{"formula": "BaCuTeF", "sg": "P4/nmm", "xc": "r2SCAN+rVV10, corrected for spin-orbit coupling", "E_form [eV per atom]": -2.16}
{"formula": "zinc blende CuBr", "expt.": "formation enthalpy -104.6 kJ/mol (298 K)", "xc": "vdW-DF3-opt2", "E_form [eV per atom]": -0.24}
{"formula": "Sc5Si3", "sg": "P63/mcm", "expt.": "formation enthalpy -719.1 kJ/mol (solute-solvent drop calorimetry at 1473 K)", "xc": "RPBE", "E_form [eV per atom]": -0.74}
{"formula": "Gd4GaSbS9", "sg": "Aea2", "xc": "BLYP", "E_form [eV per atom]": -1.59}